[r2SCAN+U] NaMnO2 (P21/c): largest site-resolved magnetic moment = 3.33 μB, saturation magnetization = 0.00 T, energy by which FM order is favored over the best competing order = -21.7 meV per magnetic atom [measured: NaMnO2 (C2/m): ordered moment = 2.92 μB (for Mn)]
[r2SCANh] Li2Mg3P4Zn2 (P-42m): ΔEf = -0.65 eV/atom
[r2SCAN+rVV10] Cr2OsO6 (P42/mnm): ΔEf = -1.91 eV/atom
[DFT-PBEsol] Cr2FeS4 (Fd-3m): ΔEf = -0.62 eV/atom [measured: formation enthalpy = -488.4 kJ/mol (powder, 298.15 K, solid-state galvanic cell EMF)]
[DFT-r2SCAN] Ta2BS2 (P-3m1): total magnetic moment per atom = 0.00 μB per atom
[r2SCAN+U] Cl6CoMoNa (P312): calculated density = 3.04 g/cm^3
[r2SCAN+rVV10] Cs2I3 (P4/mmm): total magnetic moment per atom = 0.00 μB per atom
[DFT-PBE] B3C3La clathrate: calculated density = 5.83 g/cm^3, ΔE vs. competing phases = 285 meV atom⁻¹, atomization energy per atom = 6.74 eV/atom
[DFT-r2SCAN] Cs2I4Mg (Fd-3m): total magnetic moment per atom = 0.00 μB per atom
[DFT-PBE] GdPd2Si (Pnma): average volume per atom = 18.1 A^3/atom
[DFT-r2SCAN] F3KPd (Pm-3m): calculated density = 4.21 g/cm^3, atomization energy per atom = 3.56 eV/atom [measured: F3KPd (orthorhombic, GdFeO3 type, Pnma): density = 4.4 g/cm³ (calculated from X-ray cell)]
[DFT-PBE] Eu2AlF7 (C2/m): average volume per atom = 14.7 A^3/atom
[DFT-HSE06] CsHfO3Tl (Amm2): total magnetic moment per atom = 0.00 μB per atom
[r2SCAN+rVV10] LaN (Fm-3m): total magnetic moment per atom = 0.00 μB per atom
[DFT-PBE] F2Ni4O3 (P-3m1): total magnetic moment per atom = 0.00 μB per atom
[r2SCANh] Bi3Br2NaO4 (Amm2): average volume per atom = 19.5 A^3/atom